First-principles data

Formula; Symmetry; Case; Method; Remark; Result; measured
Cd2ZnSb2; P3m1; -; optB88-vdW; -; DOS within ~0.2 eV of EF 0.294 states/eV per atom; -
Ti4CuAl; P4/mmm; -; vdW-DF3-opt1; -; DOS within ~0.2 eV of EF 0.906 states/eV per atom; -
ZnPd2In; Fm-3m; -; GAM; -; "DOS within ~0.2 eV of EF 0.381 states/eV per atom; average electron speed at the Fermi level 9.491 10⁵ m/s; shear modulus (VRH average) 39.23 GPa; Young's modulus (Voigt–Reuss–Hill average) 105.0 GPa; second-order elastic constant C11 126.6 GPa; second-order elastic constant C12 99.53 GPa"; -
W2PdPtNi2; P4mm; -; DFT (r2SCAN); -; "DOS within ~0.2 eV of EF 0.808 states/eV per atom; shear modulus (VRH average) 93.39 GPa; Young's modulus (Voigt–Reuss–Hill average) 250.3 GPa; second-order elastic constant C11 456.4 GPa; second-order elastic constant C12 137.9 GPa; second-order elastic constant C13 209.9 GPa"; -
L12 Mn3Ge; Pm-3m; -; DFT (PBEsol); -; "DOS within ~0.2 eV of EF 1.125 states/eV per atom; average electron speed at the Fermi level 1.858 10⁵ m/s; spin polarization near the Fermi level 62.01 %; highest spin moment of any atom 1.672 μB"; ordered moment 0.87 μB (powder, for Mn, saturation magnetisation per Mn)
CaPb3; Pm-3m; under biaxial strain of -1% in the (001) plane; DFT-LDA; doubtful; "DOS within ~0.2 eV of EF 0.456 states/eV per atom; average electron speed at the Fermi level 4.949 10⁵ m/s"; -
W4C3; R-3m; -; OFR2; -; DOS within ~0.2 eV of EF 0.481 states/eV per atom; -
NpIr2; Fd-3m; -; DFT (PBEsol); -; "DOS within ~0.2 eV of EF 2.346 states/eV per atom; spin polarization near the Fermi level 62.59 %; highest spin moment of any atom 3.399 μB"; ordered moment 0.6 μB (polycrystal, for Np, 237Np Mössbauer hyperfine field)
NiPt3Te4; Fmmm; under biaxial strain of +3% in the (001) plane; DFT (PBEsol); -; "DOS within ~0.2 eV of EF 0.165 states/eV per atom; total energy per atom referenced to zero strain 13.38 meV/atom; half-trace of the in-plane stress tensor (compression negative) 2.864 GPa"; -
In2Sb2S3Te3; P2/m; shear strain of +3.6% between the [100] and [010] directions; TM; -; DOS within ~0.2 eV of EF 0.224 states/eV per atom; -
AgNi2VS4; P-42m; +1% biaxial strain in the (001) plane; DFT (r2SCAN); -; "DOS within ~0.2 eV of EF 0.522 states/eV per atom; spin polarization near the Fermi level -94.71 %; highest spin moment of any atom 0.722 μB"; -
NiFe3O6; Cmmm; -; DFT (PBEsol); "not the ground state; doubtful: the cells may be in different spin or electronic states, so their differences needn't come from the stated change"; "DOS within ~0.2 eV of EF 0.984 states/eV per atom; spin polarization near the Fermi level -55.96 %; highest spin moment of any atom 2.035 μB"; -
Y2Os2CGe2; C2/m; -; DFT (PBEsol); -; DOS within ~0.2 eV of EF 0.369 states/eV per atom; -
SrMg2Hg2; I4/mmm; under biaxial strain of +0.8% in the (100) plane; HISS; -; DOS within ~0.2 eV of EF 0.487 states/eV per atom; -
ZrIrGa5; P4/mmm; -; v2-sregTM; -; DOS within ~0.2 eV of EF 0.373 states/eV per atom; -
TaRhNi4; F-43m; under biaxial strain of +2% in the (111) plane; hybrid DFT (HSE06); -; "DOS within ~0.2 eV of EF 0.633 states/eV per atom; total energy per atom referenced to zero strain 12.33 meV/atom; half-trace of the in-plane stress tensor (compression negative) 7.886 GPa"; -